First-principles data

In the lab, Sb4S3Se3 (alloy, Pnma) shows a band gap of 1.33 eV (nanostructure, optical absorption).
Q: What does HSE06+D3(BJ) give for Sb4S3Se3 [Pm]?
A: The theoretical band gap Eg is 1.39 eV.

When Si0.5Ge0.5 (alloy, amorphous) is measured, the optical gap is 1.43 eV (film, hydrogenated a-Si,Ge:H, about 50 at.% Ge, magnetron sputtered, Tauc plot).
Q: What does PBE0@PBE give for the zinc-blende Si0.5Ge0.5 (110) surface [F-43m] (4.0-Å-thick slab passivated with hydrogen)?
A: The theoretical band gap Eg is 3.61 eV.

Task: estimate the HSE06@PBE result for In3Ga3Al2P8 [C2].
Answer: theoretical band gap Eg 2.10 eV

Task: estimate the HSE06 hybrid DFT result for a free-standing 2D crystal of ordered WS1.5Se0.5 [Cm] (1-layer).
Answer: theoretical band gap Eg 2.44 eV

Experiment gives bulk CaF2 (Fm-3m) a band gap of 12.5 eV.
Task: estimate the HSE06@PBE result for the (111) surface of CaF2 [Fm-3m] (12.6 Å film).
Answer: theoretical band gap Eg 8.77 eV

Q: What does HSE06 hybrid DFT give for ordered Si0.75Ge0.25 [P-4m2]?
A: The theoretical band gap Eg is 0.94 eV.

In experiments on InP (phase not stated), the band gap is 1.35 eV (direct, unstrained).
Task: estimate the r2SCAN meta-GGA result for the rock-salt InP (001) surface (16.4 Å slab).
Answer: theoretical band gap Eg 0.00 eV

Task: estimate the HSE06 hybrid DFT result for Na4Ni2AlGaF14 [C2/m] (remark: not the ground state).
Answer: theoretical band gap Eg 5.95 eV

Q: What does RPBE give for ordered Ta0.25Nb0.75N [C2]?
A: The theoretical band gap Eg is 0.46 eV.

In experiments on CdMnTe2 (alloy, F-43m), the band gap is 2.1 eV (293 K, optical absorption edge).
Q: What does HSEsol give for CdMnTe2 [P-3m1]?
A: The theoretical band gap Eg is 0.00 eV.

Task: estimate the PBE+D3(BJ) result for a free-standing 2D crystal of ordered W0.5Mo0.5O2 [Cm] (1-layer).
Answer: theoretical band gap Eg 1.16 eV

Q: What does PBE+D3 give for Ga3Al3AsSb5 [Cm] (remark: doubtful: so small a gap may close between the k-points)?
A: The theoretical band gap Eg is 0.02 eV.